ordered SnS0.5Se1.5 (P2/m, no. 10) by PBE+D3(BJ) -> avg. distance from Se to its 3 NNs 2.719 Å
A-type lanthanum oxide, neutral F_i defect, supercell of 30 atoms by LDA (remark: doubtful: the moment doesn't fit the electron count, so bands are partly filled on this k-mesh) -> M_tot per cell 0.831 μ_B, largest atomic spin magnetic moment 0.087 μ_B
W2MoTe4Se2, two-dimensional (2D) nanosheet by revTPSS -> formation energy -0.30 eV per atom
ZrTa3C4 (Pm-3m) by PBEsol -> lattice constant a 4.489 Å
SbI3Cl8 (P-1, no. 2) by PBE+D3(BJ) -> mean atomic volume 31.7 Å^3/atom [experiment: volume 31.29 Å³/atom (diffraction)]
BiSb3Se4Te2, neutral V_Sb defect (site 3 of 3) in a sheet, supercell of 20 atoms by HSE06 (remark: doubtful: the moment doesn't fit the electron count, so bands are partly filled on this k-mesh) -> theoretical largest eigenvalue gap in the neighborhood of the Fermi level 0.660 eV, theoretical highest occupied to lowest unoccupied eigenvalue gap 0.000 eV, M_tot per cell 1.498 μ_B, largest atomic spin magnetic moment 0.133 μ_B
hP12-WB2 (P63/mmc), Cl substituting for B (site 2 of 3), 1 in 32 by r2SCAN -> electronic density of states near the Fermi level (within about 0.4 eV) 0.272 states/eV per atom
ZrSnSe4 (P2/m) by LDA (remark: without LO-TO splitting) -> highest Γ-point phonon frequency 248 1/cm